Calculated properties

Formula, Space group, System, Theory, Remark, Result, measured
orthorhombic TaNbO5 (tantalum niobium oxide), "Pmn21, No. 31", -, DFT-PBEsol, -, hole mass (harmonic mean over directions) 2.170 m_e, -
tetragonal YAlN2 (yttrium aluminum nitride), "I41/amd, No. 141", on the lattice of YScN2, DFT-PBEsol, -, lowest optical phonon at the zone centre (negative if imaginary) -274.9 cm⁻¹, -
ordered GeS0.5Se0.5, -, "isolated sheet, -2.4% biaxial strain in its plane", DFT-PBE, -, electron affinity 3.39 eV, -
tetragonal ordered Sn0.2Si0.3Ge0.5, "I-4m2, No. 119", "+2.4% biaxial strain in the (001) plane, other dimensions held", rSCAN, doubtful, energy relative to the unstrained cell 13.58 meV/atom, -
TiO2, P3221, -1.6% uniaxial strain along [1-100], PET-MAD-S 1.6 (machine-learned potential), -, volume 19.7 Å³/atom, unstrained TiO2 (P42/mnm): volume 10.39 Å³/atom (diffraction)
monoclinic Sr2HfRuO6 (strontium hafnium ruthenium oxide), "C2/m, No. 12", "+2% biaxial strain in the (001) plane, other dimensions held", DFT-PBE, -, net moment 0.20 μB/atom, -
tetragonal ThSbTe, "P4/nmm, No. 129", "+2% biaxial strain in the (100) plane, other dimensions held", DFT (r2SCAN), doubtful, density of states within about 0.2 eV of the Fermi level 0.445 states/eV per atom, -
NaCl-type lithium hydride, -, +2% biaxial strain in the (001) plane, DFT-PBEsol, -, density 0.813 g/cm³; mean distance to the nearest neighbour 1.977 Å; shortest distance from Li to its first shell of neighbours 1.977 Å; longest distance from Li to its first shell of neighbours 2.026 Å; strain normal to the (001) plane -0.456 %, unstrained LiH (Fm-3m): density 0.78 g/cm³ (relative density)
orthorhombic ordered Sn0.25Si0.25Ge0.5, "Pmm2, No. 25", -2% biaxial strain in the (010) plane, PET-OMAD-S (machine-learned potential), -, volume 24.2 Å³/atom, -
cubic SRO, -, -, DFT-PBEsol, -, density 6.569 g/cm³; mean distance to the nearest neighbour 2.118 Å; lattice constant a 3.911 Å; mean distance from the Ru site to its 6 nearest neighbours 1.956 Å, "SrRuO3 (orthorhombic perovskite, Pnma): density 6518 kg/m³"
monoclinic Ta3VO10 (tantalum vanadium oxide), "Pm, No. 6", +2.4% biaxial strain in the (001) plane, DFT (LDA), doubtful, hole mass (harmonic mean over directions) 2.963 m_e; energy relative to the unstrained cell 15.78 meV/atom, -
wurtzite GaN, P63mc, at 9 GPa, DFT-PBEsol, -, calculated band gap 1.99 eV, "GaN (wurtzite, P63mc) at ambient pressure: band gap 3.5 eV"
orthorhombic Mn3Ni2AgP3 (manganese nickel silver phosphide), "Amm2, No. 38", "+1.6% biaxial strain in the (001) plane, other dimensions held", DFT-PBEsol, -, net moment 0.78 μB/atom, -
Mn2AuIn, P4/mmm, +1% biaxial strain in the (110) plane, MACE-MPA-0 (machine-learned potential), -, "energy relative to the unstrained cell 1.741 meV/atom; mean in-plane stress, positive in tension 1.577 GPa", -
orthorhombic ordered TiSi0.5Ge1.5, "C2221, No. 20", -, MACE-MPA-0 (machine-learned potential), -, volume 15.5 Å³/atom, -
antimony telluride, -, isolated sheet, PBE+D4, -, electron affinity 4.24 eV, -
hexagonal gallium phosphide, "P-6m2, No. 187", -, HSE06@PBE, -, calculated smallest direct gap 1.732 eV, GaP (phase not stated): smallest direct gap 2.89 eV (4.2 K)
trigonal As2AlB3N6, "P3m1, No. 156", at 2 GPa, r2SCAN+D3(BJ), -, lattice constant a 2.640 Å; lattice constant c 20.41 Å; density 3.952 g/cm³; mean distance to the nearest neighbour 1.751 Å; shortest distance from B to its first shell of neighbours 1.524 Å; longest distance from B to its first shell of neighbours 1.525 Å, -
PtNi3Ge2Si2, Pm, -, DFT-PBEsol, -, energy of formation -0.51 eV/atom, -
hexagonal ordered Sc0.25Ga0.75N, "P-6m2, No. 187", at 3 GPa, PET-OMat-S (machine-learned potential), -, volume 11.8 Å³/atom, -
MoW3S2Se6, -, isolated sheet, HSE06@PBE, doubtful, electron affinity 3.22 eV, -
orthorhombic CuTaS3 (copper tantalum sulfide), "Pnma, No. 62", -1% biaxial strain in the (001) plane, DFT-PBEsol, -, longest distance from Ta to its first shell of neighbours 2.745 Å; strain normal to the (001) plane 0.857 %, -
rhombohedral intermetallic NiPt, "R-3m, No. 166", -, vdW-DF-C09, -, net moment 0.46 μB/atom, "NiPt (disordered, Fm-3m): saturation moment per atom 0.25 μB (disordered, vibrating sample magnetometer)"
Ga2AsBi, P-4m2, at 1.5 GPa, DFT-PBEsol, -, calculated band gap 0.00 eV, -